DFT results

At the revPBE+D3 level, iron germanide (Fe₂Ge₃) (P-4c2) shows a spin moment of Fe of 0.00 μB. According to DFT-r2SCAN, CsCl-type TmZn has a bulk modulus of 72 GPa. When it is measured, the bulk modulus is 70.7 GPa (300 K). According to rVV10, Gd₂O₃ (gadolinium sesquioxide) (Ia-3) has a spin moment of Gd of 6.79 μB. At the an optimally tuned hybrid with spin-orbit coupling level, cesium copper iodide (Cs₃Cu₂I₅) (Pnma) (geometry: r2SCAN-rVV10) shows a theoretical band gap of 5.29 eV. In experiments on Cs3Cu2I5 (Pnma), the band gap is 3.8 eV (single crystal). According to r²SCAN+rVV10, double perovskite Cs2NaFeCl6 (Fm-3m) (remark: the highest polar mode's) has a TO phonon at Γ of 255 cm⁻¹. At the r²SCAN+D4 level, orthorhombic Fe₇C₃ (Pnma) shows an elastic constant C33 of 408 GPa, an elastic constant C44 of 101 GPa and an elastic constant C66 of 70.2 GPa. According to SCAN, TbB2 (P6/mmm) has a formation energy of -0.58 eV per atom. At the G0W0@r²SCAN level, defect chalcopyrite CdIn2Te4 (I-4) (on the r2SCAN+rVV10 structure) shows a theoretical least direct gap of 1.90 eV. Experiment gives CdIn2Te4 (I-4) a smallest direct gap of 1.25 eV (293 K, unpolarized, optical absorption). At the B3LYP level, HoCoO3 (Pnma) (remark: 4f levels left out) shows a theoretical least direct gap of 3.38 eV. According to HSEsol, ceria (ceric oxide) has a formation energy of -3.61 eV per atom. When CeO2 (Fm-3m) is measured, the formation enthalpy is -1088.7 kJ/mol (298 K). According to AM05, hedenbergite (CaFeSi₂O₆) has an isotropic shear modulus of 57.3 GPa, an isotropic Young's modulus of 147 GPa, an isotropic Poisson's ratio of 0.279, an elastic constant C11 of 205 GPa, an elastic constant C12 of 68.1 GPa and an elastic constant C13 of 60.7 GPa. Experiment gives it a shear modulus of 61 GPa (hedenbergite, single crystal, 298 K, isotropic average). According to DFT-r2SCAN, Zr2SnC MAX phase (P63/mmc) has a cohesive energy of 6.44 eV per atom. At the DFT-PBE level, potassium tin sulfide (K₂Sn₂S₅) (C2/c) shows a lattice constant a of 11.261 Å, a lattice constant b of 8.012 Å, a lattice constant c of 11.719 Å and a cell angle β of 108.10 degrees. At the r²SCAN+D3 level, cubic sodium chlorate (remark: of the electrons alone, at long wavelengths) shows a refractive index of 1.53 and a birefringence of 0.000. Experimentally, NaClO3 (P213) has a refractive index of 1.513 (at 656.3 nm, 298 K). According to optB88-vdW, B2 ScIr has a net magnetic moment of 0.00 μB per atom. At the HSEsol level, intermetallic TmAu₃ (Pmmn) shows a lattice constant a of 4.918 Å, a lattice constant b of 6.014 Å and a lattice constant c of 5.028 Å. In the lab, it shows a = 5.068, b = 6.03, c = 4.93 Å (diffraction, on the paper's own axes).